Simulation summary

1. ordered Mg0.75Zn0.25O [Cmmm, orthorhombic], under uniaxial strain of -2.4% in the [010] direction: PET-OMat-S (machine-learned potential) (remark: without LO-TO splitting) maximum zone-center phonon frequency (no LO-TO splitting) 560 1/cm
2. LiWO3 [R-3c]: r2SCAN+D3(BJ) (remark: without LO-TO splitting) maximum zone-center phonon frequency (no LO-TO splitting) 831 1/cm
3. La2S2Te [P-3m1]: SevenNet-0 (machine-learned potential) (remark: without LO-TO splitting) maximum zone-center phonon frequency (no LO-TO splitting) 208 1/cm
4. Ta3SbS10 [P4mm]: PET-OMat-S (machine-learned potential) (remark: without LO-TO splitting) maximum zone-center phonon frequency (no LO-TO splitting) 497 1/cm
5. AlBN2 [R3m, rhombohedral], biaxial ε∥ = -2%, (0001) plane: SevenNet-l3i5 (machine-learned potential) (remark: without LO-TO splitting) maximum zone-center phonon frequency (no LO-TO splitting) 939 1/cm
6. hexagonal graphite (carbon), (0001)-plane biaxial strain: -2.4%, cell clamped out of plane: rev-vdW-DF2 (remark: without LO-TO splitting) maximum zone-center phonon frequency (no LO-TO splitting) 1711 1/cm; vs expt.: unstrained C (hexagonal graphite, P63/mmc): highest zone-centre phonon 1588 cm⁻¹ (298 K, E1u mode, infrared-active, infrared reflectance)
7. Ge2Zn3As2O2 [I4/mmm, tetragonal]: SevenNet-0 (machine-learned potential) (remark: without LO-TO splitting) maximum zone-center phonon frequency (no LO-TO splitting) 512 1/cm
8. vanadium disulfide (VS2), two-dimensional structure: PBE (remark: without LO-TO splitting) maximum zone-center phonon frequency (no LO-TO splitting) 423 1/cm
9. K5Sr2Bi3 [I4/mmm, tetragonal]: PBEsol (remark: without LO-TO splitting) maximum zone-center phonon frequency (no LO-TO splitting) 126 1/cm
10. ordered In0.5Ga0.5Se [R3m, rhombohedral], biaxial ε∥ = +2%, (0001) plane: PET-MAD-S 1.6+D3(BJ) (machine-learned potential) (remark: without LO-TO splitting) maximum zone-center phonon frequency (no LO-TO splitting) 261 1/cm
11. ordered Mg0.5Cd0.5Te [I-42d, tetragonal]: PBEsol (remark: without LO-TO splitting) maximum zone-center phonon frequency (no LO-TO splitting) 255 1/cm
12. KRbPb2O3 [R-3m, rhombohedral]: MACE-MPA-0 (machine-learned potential) (remark: without LO-TO splitting) maximum zone-center phonon frequency (no LO-TO splitting) 613 1/cm
13. MgInAlO4 [R3m, rhombohedral], at 1.5 GPa: PBE (remark: without LO-TO splitting) maximum zone-center phonon frequency (no LO-TO splitting) 695 1/cm
14. thulium (Tm) [P6_3/mmc, hexagonal]: PET-OMat-S (machine-learned potential) (remark: without LO-TO splitting) maximum zone-center phonon frequency (no LO-TO splitting) 114 1/cm
15. SnPt2S6 [P-3m1, trigonal]: rev-vdW-DF2 (remark: without LO-TO splitting) maximum zone-center phonon frequency (no LO-TO splitting) 345 1/cm
16. L10 PdZn [P4/mmm]: PET-MAD-S 1.6 (machine-learned potential) (remark: without LO-TO splitting) maximum zone-center phonon frequency (no LO-TO splitting) 199 1/cm
17. beta-mercury sulfide: Stillinger-Weber (force field) (remark: without LO-TO splitting) maximum zone-center phonon frequency (no LO-TO splitting) 349 1/cm; vs expt.: HgS (F-43m): highest zone-centre phonon 177 cm⁻¹ (film, optical spectra)
18. magnesium germanium nitride (MgGeN2) [P3m1, trigonal]: SevenNet-l3i5 (machine-learned potential) (remark: without LO-TO splitting) maximum zone-center phonon frequency (no LO-TO splitting) 778 1/cm
19. HfSi2Ge3 [I-4m2]: MACE-MPA-0 (machine-learned potential) (remark: doubtful: it relaxed to a cell whose proportions differ from the given one's by over 8%; without LO-TO splitting) maximum zone-center phonon frequency (no LO-TO splitting) 310 1/cm
20. SiTi [Fm-3m, cubic], biaxial ε∥ = -0.5%, (001) plane: PET-MAD-S 1.6 (machine-learned potential) (remark: without LO-TO splitting) maximum zone-center phonon frequency (no LO-TO splitting) 431 1/cm
21. SnCuPF [P4/mmm, tetragonal]: PBE (remark: without LO-TO splitting) maximum zone-center phonon frequency (no LO-TO splitting) 365 1/cm
22. CaCdAsBr [Pmm2, orthorhombic]: PBE (remark: without LO-TO splitting) maximum zone-center phonon frequency (no LO-TO splitting) 235 1/cm
23. alpha-silicon nitride, biaxial ε∥ = -1.6%, (0001) plane: PBEsol (remark: without LO-TO splitting) maximum zone-center phonon frequency (no LO-TO splitting) 1038 1/cm; vs expt.: unstrained Si3N4 (P31c): highest zone-centre phonon 1034 cm⁻¹ (powder, Raman spectroscopy at room temperature)
24. SrAg4PSb [R3m]: PET-OMat-S (machine-learned potential) (remark: without LO-TO splitting) maximum zone-center phonon frequency (no LO-TO splitting) 200 1/cm
25. ordered SnS0.5Se0.5, two-dimensional structure, -1.2% uniaxial strain along the shortest lattice vector: PBE (remark: without LO-TO splitting) maximum zone-center phonon frequency (no LO-TO splitting) 264 1/cm
26. R8 Si [R-3], +2% biaxial strain in the (0001) plane: LDA (remark: without LO-TO splitting) maximum zone-center phonon frequency (no LO-TO splitting) 460 1/cm; vs expt.: unstrained Si (diamond cubic, Fd-3m): highest zone-centre phonon 520 cm⁻¹ (single crystal, micro-Raman)
27. Ga5AlN6 [R3, rhombohedral]: PET-OMat-S (machine-learned potential) (remark: without LO-TO splitting) maximum zone-center phonon frequency (no LO-TO splitting) 672 1/cm
28. rock salt sodium bromide, biaxial ε∥ = -1.2%, (001) plane: PBEsol (remark: without LO-TO splitting) maximum zone-center phonon frequency (no LO-TO splitting) 150 1/cm; vs expt.: NaBr (Fm-3m): highest zone-centre phonon 135 cm⁻¹ (film, far-infrared transmission)
29. CoPtB [Ima2, orthorhombic]: PET-OMat-S (machine-learned potential) (remark: without LO-TO splitting) maximum zone-center phonon frequency (no LO-TO splitting) 520 1/cm
30. ordered Ga0.5Al0.5Sb [R3m, rhombohedral], biaxial ε∥ = +1.2%, (0001) plane: PET-OMAD-S (machine-learned potential) (remark: without LO-TO splitting) maximum zone-center phonon frequency (no LO-TO splitting) 313 1/cm
31. anatase TiO2 [I41/amd], -3% biaxial strain in the (100) plane: PBE (remark: without LO-TO splitting) maximum zone-center phonon frequency (no LO-TO splitting) 672 1/cm; vs expt.: unstrained TiO2 (anatase, I41/amd): highest zone-centre phonon 639 cm⁻¹ (powder, Raman)
32. PtCu2 [P-3m1, trigonal], biaxial ε∥ = +1.5%, (0001) plane: PBE (remark: without LO-TO splitting) maximum zone-center phonon frequency (no LO-TO splitting) 234 1/cm